Simulation summary

## Ga6NP2As3 [Cm]
DFT (r2SCAN) results
lattice constant a: 14.20 Å
unit cell dimension b: 3.819 Å
lattice parameter c: 9.086 Å

## thortveitite-type indium disilicate
DFT-PBEsol results
lattice constant a: 6.634 Å
unit cell dimension b: 8.659 Å
lattice parameter c: 4.731 Å
ρ: 4.982 g/cm³
average nearest-neighbor distance: 1.724 Å
lattice angle β of the conventional cell: 102.6 °
expt.: a = 6.626, b = 8.604, c = 4.707 Å (single crystal, 300 K, single-crystal X-ray diffraction, on the paper's own axes), density = 5112 kg/m³

## ordered CdSe0.5S0.5 [R3m, #160]
DFT-PBE results
lattice constant a: 4.283 Å
lattice parameter c: 21.02 Å
ρ: 5.009 g/cm³
average nearest-neighbor distance: 2.596 Å
mean S–neighbor distance (4 nearest neighbors): 2.589 Å

## WMoSe4 [P-3m1], Cl substituting for Se (site 2 of 4), 1 in 24
PBE+D3(BJ) results
lattice constant a: 3.274 Å
lattice parameter c: 25.46 Å
⟨d⟩ from the doped site to its 3 NNs: 2.489 Å
volume change per atom: -0.516 %

## indium (In), (100)-oriented slab, ~8 Å thick
DFT-PBEsol results
lattice constant a: 3.361 Å
unit cell dimension b: 4.510 Å
average nearest-neighbor distance: 3.219 Å
thickness t measured between outermost atomic centres: 6.432 Å

## beta-brass (CuZn) [Pm-3m]
DFT-PBEsol results
lattice constant a: 2.912 Å
expt.: a = 2.95 Å (β' (β-brass), CsCl type, 298 K)

## Zn5MgO6 [P3m1, #156], substitutional F impurity at the O site (FO) (site 2 of 6), substitution level 1/18
DFT-PBE results
lattice constant a: 3.308 Å
lattice parameter c: 15.95 Å
⟨d⟩ from the doped site to its 4 NNs: 2.227 Å
volume change per atom: 1.792 %

## ordered Si0.5Ge0.1Sn0.4 [Cm, #8], substitutional Sb impurity at the Sn site (SbSn) (next to 2 Ge and 2 Si), 12.5% Sb substitution
DFT (r2SCAN) results
lattice constant a: 21.66 Å
unit cell dimension b: 4.227 Å
lattice parameter c: 5.834 Å
⟨d⟩ from the doped site to its 4 NNs: 2.662 Å
volume change per atom: 0.480 %

## MoNbSe4 [P-6m2, #187], substitutional Sb impurity at the Se site (SbSe) (next to 3 Nb), substitution level 1/16
PBE+D3(BJ) results
lattice constant a: 3.311 Å
lattice parameter c: 12.95 Å
⟨d⟩ from the doped site to its 3 NNs: 2.920 Å
volume change per atom: 0.334 %

## Ca4P2O [I4/mmm], N substituting for O, 1 in 5
DFT-PBE results
lattice constant a: 4.527 Å
lattice parameter c: 15.03 Å
⟨d⟩ from the doped site to its 4 NNs: 2.266 Å
volume change per atom: 0.615 %

## MgK2H4 [I4/mmm, #139], (001) biaxial strain, ε∥ = +3.6%
DFT-PBEsol results
lattice constant a: 4.135 Å
lattice parameter c: 13.17 Å
expt.: unstrained MgK2H4 (I4/mmm): a = 4.036, c = 13.592 Å (diffraction)

## zirconium tetrachloride (ZrCl4) [P2/c, #13]
PBE+D3(BJ) results
remark: doubtful
lattice constant a: 6.346 Å
unit cell dimension b: 7.436 Å
expt.: a = 6.361, b = 7.407, c = 6.256 Å (X-ray diffraction, on the paper's own axes)